Computed values

Formula & Space group & Case & Functional & Formation energy from the elements [eV/atom] & experimental value \\
\hline
Ba1 Sb2 Zn1 & P2$_{1}$/m, no. 11 & - & GGA-PBEsol & -0.6 & - \\
Ca1 F6 Ga2 & P2$_{1}$/c, no. 14 & - & r²SCAN & -3.1 & - \\
Be2 N3 Sb1 & Cmc2$_{1}$, no. 36 & - & HSE & -0.4 & - \\
Cs2Ag6Cl & P-3 & no spin & vdW-DF3-opt2 & -0.4 & - \\
RbVTeO6 & P21 & - & r²SCAN & -1.9 & - \\
As2 Cs1 Ru2 & I4/mmm, no. 139 & - & r²SCAN & -0.5 & - \\
Ta3O7F & Cmm2 & - & HSE06+D3 & -3.0 & - \\
Ag1 F5 Sn1 & I$\bar{4}$, no. 82 & - & r2SCAN+rVV10 & -2.3 & - \\
B1 Co1 V2 & Cmcm, no. 63 & - & GGA-PBEsol & -0.4 & - \\
TlSe-type KInS$_{2}$ & - & - & r2SCAN+rVV10 & -1.2 & - \\
KB4O6F & R3 & - & r²SCAN & -2.6 & - \\
Ca2Si & Fm-3m & - & r²SCAN & -0.5 & Ca2Si (Pnma): formation enthalpy = -168 kJ/mol (powder, 298 K, Knudsen effusion mass spectrometry and microbalance) \\